Ba2MgAu intermetallic in Amm2 / PBEsol / bulk modulus 21 GPa
PtAgCu2 in Fm-3m / PBEsol+SOC / calculated band gap 0.00 eV
Cd2Zn3S3Se2 in R3m / Stillinger-Weber (force field) / shear modulus (Hill average) 33.26 GPa / Young's modulus (Hill average) 86.72 GPa / elastic constant C11 123.4 GPa / elastic constant C12 50.57 GPa / elastic constant C13 47.82 GPa / elastic constant C33 123.2 GPa
MoF5 (molybdenum fluoride) in C2/c / rVV10 / volume 13.8 Å³/atom; vs observed: MoF5 (C2/m): volume = 14.65 Å³/atom (diffraction)
ScNb2Mo intermetallic in Immm / r2SCAN / phonon-limited resistivity at 300 K 44.6 μΩ cm
CsRb2LuI6 (cesium rubidium lutetium iodide) in R3 / PBEsol / lowest optical phonon at the zone centre (negative if imaginary) 24.53 cm⁻¹ / mean electronic relative permittivity 3.117 / long-wavelength refractive index (mean over directions) 1.766 / birefringence (extraordinary less ordinary index) -0.002
NaLiO (sodium lithium oxide) in Cmmm / r2SCAN+rVV10 (remark: doubtful: the cell and its end members may not have kept one structure) / energy of mixing from Li2O and Na2O in the P42/mnm structure 33.74 meV/atom
ZrNb5 intermetallic in Cmmm, at 7.5 GPa / PBEsol / volume 17.4 Å³/atom
Cr4N in Cmmm / LDA / density of states within about 0.2 eV of the Fermi level 1.117 states/eV per atom
KNaYScTe4 in P2/m / PBEsol (remark: doubtful) / mean electron effective mass 0.54 m_e
YCuSnSe3 (yttrium copper tin selenide) in Ama2 / BEEF-vdW / mean electron effective mass 0.56 m_e
V5Fe intermetallic in Cmmm / r2SCAN / volume 12.5 Å³/atom
SbInO3 in Pna2_1 / r2SCAN / volume 13.8 Å³/atom
LiIBr2 in R-3m / r2SCAN / formation energy -1.01 eV/atom
HgBe4S5 in I-4m2 / PBEsol / mean electron effective mass 0.42 m_e
SrCu2Ga intermetallic in C2/m / HISS (remark: doubtful) / density of states within about 0.4 eV of the Fermi level 0.409 states/eV per atom
SrAlGaB2O7 in R3, -3% biaxial strain in the (0001) plane / HSE06 / lattice constant a 4.771 Å / lattice constant c 25.27 Å / density 3.180 g/cm³ / mean distance to the nearest neighbour 1.539 Å / shortest distance from B to its first shell of neighbours 1.361 Å / longest distance from B to its first shell of neighbours 1.362 Å
MgCd3SeTe3 in Pmm2 / PET-MAD-S 1.6 (machine-learned potential) / lowest optical phonon at the zone centre (negative if imaginary) 30.28 cm⁻¹
MgCdO2 (magnesium cadmium oxide) in I-42d / r2SCAN+D3(BJ)-ATM / mean electron effective mass 0.27 m_e
SrNbNO2 in I4cm / r2SCAN / calculated band gap 1.76 eV; vs observed: SrNbNO2 (phase not stated): band gap = 1.8 eV
Li2Ba2PAs in P-6m2 / PBEsol / elastic constant C13 25.27 GPa / elastic constant C33 62.74 GPa / elastic constant C44 32.13 GPa / Poisson's ratio (Hill average) 0.206 / longitudinal speed of sound in a polycrystal 4.349 km/s / transverse speed of sound in a polycrystal 2.646 km/s
LaCuO3 in R-3c, +2.4% uniaxial strain along [11-20] / WC / density of states within about 0.2 eV of the Fermi level 0.277 states/eV per atom / energy relative to the unstrained cell 2.159 meV/atom / uniaxial stress, positive in tension 3.431 GPa
VAgGa2 intermetallic in P4/mmm / PET-OMAD-S (machine-learned potential) / formation energy -0.10 eV/atom
Sc2InN3 (scandium indium nitride) in Cmcm / HSE06 / calculated smallest direct gap 2.045 eV